Simulation summary

ordered Zr0.75Hf0.25O2 [#25], +2% uniaxial strain along [001] by PET-MAD-S 1.6 (machine-learned potential) => volume per atom 11.4 Å³/atom
hcp Mg [P63/mmc], at 4 GPa by MEAM (force field) => volume per atom 21.2 Å³/atom; vs measured: Mg (P63/mmc) at ambient pressure: volume = 23.24 Å³/atom (diffraction)
ordered Ga0.5Al0.5As0.5Sb0.5 [#156] by DFT-LDA => volume per atom 25.1 Å³/atom
delta-WN [P-6m2] by GGA-PBE => volume per atom 10.4 Å³/atom; vs measured: volume = 10.23 Å³/atom (diffraction)
Hg2SSe [P3m1], -3% biaxial strain in the (0001) plane by SevenNet-0 (machine-learned potential) => volume per atom 28.0 Å³/atom
TlHg3 [#221] by GGA-PBEsol => volume per atom 25.4 Å³/atom; vs measured: volume = 24.72 Å³/atom (diffraction)
YNi4P2 [#136] by GGA-PBE => volume per atom 12.9 Å³/atom
LiCoOS [#160], at 8 GPa by PET-OMat-S (machine-learned potential) => volume per atom 10.5 Å³/atom
β-tridymite SiO2, -0.8% uniaxial strain along [0001] by RPBE => volume per atom 17.7 Å³/atom; vs measured: unstrained SiO2 (P63/mmc): volume = 15.23 Å³/atom (diffraction)
Cr4MoCAs4 [#156] by PET-OMat-S (machine-learned potential) => volume per atom 13.2 Å³/atom
Ni2AuIn3 [Cmmm] by PET-OMat-S (machine-learned potential) => volume per atom 19.3 Å³/atom
Pb2SnTiO6 [#99] by MACE-MPA-0 (machine-learned potential) => volume per atom 14.8 Å³/atom